Computed values

Task: estimate the r²SCAN result for LaIn5 [P4/mmm, No. 123].
Answer: total magnetic moment per atom 0.0 μ_B/atom

Q: What does rev-vdW-DF2 give for Ba2PdO3 [Immm]?
A: The total magnetic moment per atom is 0.0 μ_B/atom.

In experiments on Ba3CoTa2O9 (P-3m1), the saturation moment per atom is 0.1033 μB (hexagonal (trigonal) triple perovskite, powder, 2.1 K, magnetisation isotherm).
Task: estimate the r²SCAN+U result for 1:2 ordered perovskite barium cobalt tantalate (remark: the magnetic order is undecided).
Answer: total magnetic moment per atom 0.0 μ_B/atom

Q: What does r²SCAN+rVV10 give for CuAu2SbTe4 [I-42m]?
A: The total magnetic moment per atom is 0.0 μ_B/atom.

Q: What does r²SCAN give for Pd5GeSb [P6_3cm, No. 185]?
A: The total magnetic moment per atom is 0.0 μ_B/atom.

Q: What does HSE06 give for chalcopyrite copper aluminum ditelluride?
A: The total magnetic moment per atom is 0.0 μ_B/atom.

Task: estimate the r²SCAN+U result for CaCrP2O7 [P-1, No. 2].
Answer: total magnetic moment per atom 0.0 μ_B/atom

Q: What does r²SCANh give for Ta3O7F [Cmmm, No. 65]?
A: The total magnetic moment per atom is 0.0 μ_B/atom.

Q: What does r²SCAN+rVV10 give for Sc4Bi3Se [P-6m2, No. 187]?
A: The total magnetic moment per atom is 0.0 μ_B/atom.

Task: estimate the optB86b-vdW result for Y2InSn3 [Amm2].
Answer: total magnetic moment per atom 0.0 μ_B/atom

Q: What does r²SCAN give for Al2Ge2O7 [P2_1/c, No. 14]?
A: The total magnetic moment per atom is 0.0 μ_B/atom.

Task: estimate the r²SCAN result for CaZr2Pd9 [P4/mmm, No. 123].
Answer: total magnetic moment per atom 0.0 μ_B/atom

Task: estimate the r²SCAN result for CsGeTaS5 [P-1, No. 2].
Answer: total magnetic moment per atom 0.0 μ_B/atom

Q: What does r²SCAN+U give for Li2MnTi3O8 [P31c, No. 159] (remark: the magnetic order is undecided)?
A: The total magnetic moment per atom is 0.4 μ_B/atom.

Task: estimate the r²SCAN+rVV10 result for Sc3HfO [P4/mmm, No. 123].
Answer: total magnetic moment per atom 0.0 μ_B/atom

Q: What does r²SCAN give for YAuGa [Pnma, No. 62]?
A: The total magnetic moment per atom is 0.0 μ_B/atom.

Q: What does r²SCAN give for Ca7Pd2Au2 [Imm2]?
A: The total magnetic moment per atom is 0.0 μ_B/atom.

Task: estimate the r²SCAN+U result for neltnerite (CaMn6SiO12).
Answer: total magnetic moment per atom 1.2 μ_B/atom

Q: What does r²SCAN give for antiperovskite Yb3SnO?
A: The total magnetic moment per atom is 0.0 μ_B/atom.

Task: estimate the HSE06 result for Ag2SnCl6 [R-3, No. 148].
Answer: total magnetic moment per atom 0.0 μ_B/atom

Q: What does r²SCAN give for Na2Zn2Al [Immm, No. 71]?
A: The total magnetic moment per atom is 0.0 μ_B/atom.

Q: What does r²SCAN give for Ti3NbMn3 [P-6m2, No. 187]?
A: The total magnetic moment per atom is 0.2 μ_B/atom.

Task: estimate the PBEsol result for Ca3Ni8Pt [R-3m, No. 166] (remark: the magnetic order is undecided).
Answer: total magnetic moment per atom 0.0 μ_B/atom

Task: estimate the r²SCAN result for Cs2In7Sb [P-4m2, No. 115].
Answer: total magnetic moment per atom 0.0 μ_B/atom

Q: What does r²SCAN give for CsCl-type MgRh?
A: The total magnetic moment per atom is 0.0 μ_B/atom.

Q: What does r²SCAN give for Zr2Pd3Cu [P4mm, No. 99]?
A: The total magnetic moment per atom is 0.0 μ_B/atom.

Task: estimate the r²SCAN+rVV10 result for hafnium molybdate [P-3m1, No. 164].
Answer: total magnetic moment per atom 0.0 μ_B/atom

Task: estimate the r²SCAN result for TiOS [P2_13, No. 198].
Answer: total magnetic moment per atom 0.0 μ_B/atom

Q: What does r²SCAN give for CoZnGa [Pmmm, No. 47]?
A: The total magnetic moment per atom is 0.0 μ_B/atom.

Task: estimate the r²SCAN result for LaNi4Pt [Cmmm].
Answer: total magnetic moment per atom 0.3 μ_B/atom

Task: estimate the r²SCAN result for GdPt2In7 [I4/mmm, No. 139].
Answer: total magnetic moment per atom 0.0 μ_B/atom

Q: What does r²SCAN give for Y6PtS5 [C2/m, No. 12]?
A: The total magnetic moment per atom is 0.0 μ_B/atom.